{"compound": "Ge1 Te4 Zr1(1 1 0) surface", "space_group": "Cmc21, No. 36", "system": "7.7 Å slab", "method": "HSE06@PBE", "computed band-gap energy [eV]": 0.98, "measured": "Ge1 Te4 Zr1 (Cmc21): optical gap 0.5 eV (roughly, an indirect gap, at room temperature, from a Tauc plot, on bulk flakes)"}
{"compound": "Ga4 Ni3(1 1 0) surface", "space_group": "C2/m, No. 12", "system": "10.9 Å slab", "method": "LDA (VWN)", "computed band-gap energy [eV]": 0.00}
{"compound": "C1 Ge1 Pb1 Si1(11-20) surface", "space_group": "R3m, No. 160", "system": "3.8 Å slab", "method": "GGA-PBEsol", "computed band-gap energy [eV]": 0.81}
{"compound": "Au3 In1", "space_group": "Pmmn, No. 59", "method": "r2SCAN meta-GGA", "computed band-gap energy [eV]": 0.00}